First-principles data

When cubic InScPbCa in F$\bar{4}$3m, no. 216 is calculated with PBEsol, the atomic volume is 25.3 A^3/atom. We ran r2SCAN on delafossite CuLaO$_2$ in R$\bar{3}$m, no. 166 and found that its atomic volume is 18.1 A^3/atom. Experiment gives it a volume of 18.10 Å³/atom (diffraction). When tetragonal HgZnCuBTe$_4$ in I$\bar{4}$, no. 82 is calculated with PBEsol, the softest optical mode frequency at q = 0 (negative if unstable) is 37.16 cm-1. When Mg2YSbO6 in R-3 (on the lattice of Mg2BiSbO6) is calculated with r2SCAN, the static dielectric constant is 12.6. We ran HSE06 on AlTa$_2$C MAX phase (+2.4% biaxial strain parallel to (10$\bar{1}$0), zero out-of-plane strain) (remark: without LO-TO splitting) and found that its maximum zone-center phonon frequency (no LO-TO splitting) is 676 cm-1. We ran HSE06 on Ba2BiSbO6 in R-3 (remark: doubtful: it includes the strain energy of another functional's geometry) and found that its formation energy per atom is -2.10 eV/atom. When tetragonal Ga$_2$CuRh$_4$Cr in P4/mmm, no. 123 (under an applied pressure of 10 GPa) is calculated with r2SCAN, the volumetric change is -4.136 %. We ran CHGNet 0.3.0 (machine-learned potential) on triclinic Ga$_3$AlCaO$_7$ in P1, no. 1 (uniaxially strained by +2% along [010]) and found that its atomic volume is 13.8 A^3/atom.